DFT results

1. In3O3N (space group R3m): HSE calculated smallest direct gap 1.10 eV, calculated fundamental gap including spin–orbit effects 1.08 eV
2. GaIn2Cu3Se6 (space group No. 5): HSE calculated smallest direct gap 0.95 eV, calculated fundamental gap including spin–orbit effects 0.87 eV
3. V6Mg4N12Te (space group No. 217): HSE calculated smallest direct gap 2.28 eV
4. TiP2O7 (space group No. 7): HSE calculated smallest direct gap 5.40 eV
5. GeSiTe3 (space group No. 148): HSE calculated smallest direct gap 1.89 eV
6. SrTeO3 (space group No. 14): HSE calculated smallest direct gap 5.22 eV, density ρ 5.02 g/cm3, energy relative to the most stable decomposition products -16 meV atom⁻¹; vs experiment: SrTeO3 (phase not stated): density 4.82 g/cm³
7. Ag2SiO3 (space group No. 14): HSE calculated smallest direct gap 2.12 eV
8. AlGaLa2O6 (space group No. 148): HSE calculated smallest direct gap 5.84 eV
9. Ca2Ge3O8 (space group No. 166): HSE calculated smallest direct gap 4.99 eV, calculated fundamental gap including spin–orbit effects 4.58 eV, density ρ 4.67 g/cm3, energy relative to the most stable decomposition products 64 meV atom⁻¹
10. witherite (BaCO3): HSE calculated smallest direct gap 6.29 eV, calculated fundamental gap including spin–orbit effects 6.29 eV, density ρ 4.25 g/cm3, energy relative to the most stable decomposition products -400 meV atom⁻¹; vs experiment: density 4.3 g/cm³ (synthetic)
11. HfO2 (space group No. 14): r2SCANh calculated smallest direct gap 5.47 eV, density ρ 10.09 g/cm3, energy relative to the most stable decomposition products 71 meV atom⁻¹; vs experiment: HfO2 (monoclinic, P21/c): smallest direct gap 5.61 eV (powder, 300 K, diffuse reflectance); HfO2 (phase not stated): density 10 g/cm³
12. wurtzite BeS: HSE calculated smallest direct gap 6.20 eV